Calculated properties

We ran PBEsol+SOC on TiAg (space group I4_1/amd, #141) and found that its density of states within about 0.2 eV of the Fermi level is 1.097 states/eV per atom, its largest spin moment on one atom is 1.012 μB, its largest orbital moment on one atom, in size is 0.007 μB and its energy relative to the P4/mmm structure is 52.75 meV/atom.

When CsCo2Se2 (space group I4/mmm, #139) is calculated with PBEsol+SOC, the density of states within about 0.2 eV of the Fermi level is 0.834 states/eV per atom, the largest spin moment on one atom is 0.762 μB and the largest orbital moment on one atom, in size is 0.018 μB. When it is measured, the ordered moment is 0.772 μB (single crystal, for Co, 10 K, single-crystal neutron diffraction).

We ran SOGGA11 on HgZnSSe (space group P2/m, #10) (on the lattice of CdZnSSe) and found that its density of states within about 0.2 eV of the Fermi level is 0.268 states/eV per atom.

We ran vdW-DF-C09 on Na5CuN2 (space group I4/mmm) and found that its density of states within about 0.2 eV of the Fermi level is 0.411 states/eV per atom.

We ran PBEsol on ZrCo5 (space group F-43m, #216) (-3.6% uniaxial strain along [111], other dimensions held) and found that its density of states within about 0.2 eV of the Fermi level is 1.297 states/eV per atom, its spin polarisation near the Fermi level is -67.65 %, its largest spin moment on one atom is 1.634 μB, its magnetocrystalline anisotropy (positive for an easy axis) is -0.047 meV/atom, its magnetocrystalline anisotropy per volume (positive for an easy axis) is -0.644 MJ/m³ and its orbital moment of the most magnetic element is 0.067 μB.

We ran TM on Cs2NaNbOF5 (space group I4mm) (-0.5% uniaxial strain along [110]) and found that its density of states within about 0.2 eV of the Fermi level is 0.544 states/eV per atom.

When Fe2Co5Ni (space group I4/mmm) (-1% uniaxial strain along [001]) is calculated with HSE06 (remark: doubtful: the cells may be in different spin or electronic states, so their differences needn't come from the stated change), the density of states within about 0.2 eV of the Fermi level is 0.431 states/eV per atom, the spin polarisation near the Fermi level is -49.04 % and the largest spin moment on one atom is 3.202 μB.

We ran r2SCAN on BaGe2 (space group P-3m1, #164) (on the lattice of BaSi2) and found that its density of states within about 0.2 eV of the Fermi level is 0.110 states/eV per atom.

When Mn2IrCo2PdGa2 (space group P-4m2, #115) (+1.2% biaxial strain in the (001) plane) is calculated with r2SCAN, the density of states within about 0.2 eV of the Fermi level is 0.344 states/eV per atom, the spin polarisation near the Fermi level is 15.23 %, the largest spin moment on one atom is 3.584 μB, the energy relative to the unstrained cell is 2.355 meV/atom and the mean in-plane stress, positive in tension is 2.465 GPa.

We ran r2SCAN on Co3Ge2S2 (space group R-3m) (+6.75% shear strain between [0001] and [1-100]) and found that its density of states within about 0.2 eV of the Fermi level is 0.323 states/eV per atom, its spin polarisation near the Fermi level is 84.53 % and its largest spin moment on one atom is 0.514 μB.

When Ba4Ni (space group Fdd2, #43) is calculated with r2SCAN, the density of states within about 0.2 eV of the Fermi level is 0.826 states/eV per atom.

We ran LAK on Nb5Cr (space group Cmmm) and found that its density of states within about 0.2 eV of the Fermi level is 1.195 states/eV per atom.

We ran vdW-DF-C09 on Pb2TiRuO6 (space group P4/mmm, #123) and found that its density of states within about 0.2 eV of the Fermi level is 0.395 states/eV per atom, its spin polarisation near the Fermi level is 12.30 % and its largest spin moment on one atom is 0.269 μB.

We ran r2SCAN on Sn2TiTe2Se4 (space group C2/m, #12) (-3% biaxial strain in the (001) plane) and found that its density of states within about 0.2 eV of the Fermi level is 0.372 states/eV per atom.

We ran MS-PBEl on MgIrSn2 (space group Cmcm, #63) (+3% uniaxial strain along [001]) and found that its density of states within about 0.2 eV of the Fermi level is 0.282 states/eV per atom.

We ran r²SCAN+D3(BJ)+SOC on Hf2Ge (space group I4/mcm, #140) (-3% uniaxial strain along [110]) (remark: doubtful) and found that its density of states within about 0.2 eV of the Fermi level is 0.361 states/eV per atom.

We ran HSE06 on CrB3 (space group R-3m, #166) and found that its density of states within about 0.2 eV of the Fermi level is 0.229 states/eV per atom.

We ran r2SCAN on CoNi5Al2 (space group I4/mmm, #139) and found that its density of states within about 0.2 eV of the Fermi level is 0.642 states/eV per atom, its spin polarisation near the Fermi level is -68.53 % and its largest spin moment on one atom is 1.682 μB.

When A15 Cr3Ru (space group Pm-3n, #223) is calculated with SCAN (remark: doubtful: the average over energy may be far from the value at the Fermi level itself, and can even change the other way), the density of states within about 0.2 eV of the Fermi level is 1.221 states/eV per atom.

When HfZrZn2Ga4 (space group I4/mmm, #139) (+1% biaxial strain in the (110) plane) is calculated with LDA, the density of states within about 0.2 eV of the Fermi level is 0.285 states/eV per atom.

We ran r2SCAN on Sc2Hf2CoIrCu2 (space group P-4m2, #115) (+4.5% biaxial strain in the (100) plane, other dimensions held) and found that its density of states within about 0.2 eV of the Fermi level is 0.714 states/eV per atom, its energy relative to the unstrained cell is 60.21 meV/atom and its mean in-plane stress, positive in tension is 11.88 GPa.

When NiPd5Si3 (space group I-4m2, #119) (-1% uniaxial strain along [100]) is calculated with HSEsol, the density of states within about 0.2 eV of the Fermi level is 0.337 states/eV per atom, the energy relative to the unstrained cell is 0.823 meV/atom and the uniaxial stress, positive in tension is -1.760 GPa.

We ran OFR2 on ZrPd2NiGe2 (space group P-4m2) and found that its density of states within about 0.2 eV of the Fermi level is 0.778 states/eV per atom.

We ran PBEsol on Co4NiAl3 (space group P4mm, #99) and found that its density of states within about 0.2 eV of the Fermi level is 0.586 states/eV per atom, its spin polarisation near the Fermi level is -25.66 % and its largest spin moment on one atom is 1.757 μB.

When NdIrAs (space group I4_1md, #109) is calculated with PBEsol, the density of states within about 0.2 eV of the Fermi level is 2.576 states/eV per atom, the spin polarisation near the Fermi level is 80.92 % and the largest spin moment on one atom is 2.982 μB.

We ran r²SCAN+D4 on MgCdTe2 (space group P4/mmm) and found that its density of states within about 0.2 eV of the Fermi level is 0.272 states/eV per atom and its mean Fermi velocity is 3.707 10⁵ m/s.

We ran PBEsol on Ti5MoCu2 (space group I4/mmm, #139) and found that its density of states within about 0.2 eV of the Fermi level is 1.304 states/eV per atom.

When Nb2MoCrN4 (space group P-6m2, #187) is calculated with TM, the density of states within about 0.2 eV of the Fermi level is 0.472 states/eV per atom.

We ran LDA (VWN) on IrSnS4 (space group P2/m, #10) and found that its density of states within about 0.2 eV of the Fermi level is 0.470 states/eV per atom.

We ran MVS on La2NiLiSn4 (space group Amm2, #38) and found that its density of states within about 0.2 eV of the Fermi level is 0.324 states/eV per atom.

When Hf3PbO (space group Cmcm) is calculated with v2-sregTM, the density of states within about 0.2 eV of the Fermi level is 0.550 states/eV per atom.

We ran PBEsol+SOC on FeTi2Si2 (space group P4/mbm) and found that its density of states within about 0.2 eV of the Fermi level is 0.618 states/eV per atom, its largest spin moment on one atom is 0.935 μB and its largest orbital moment on one atom, in size is 0.016 μB.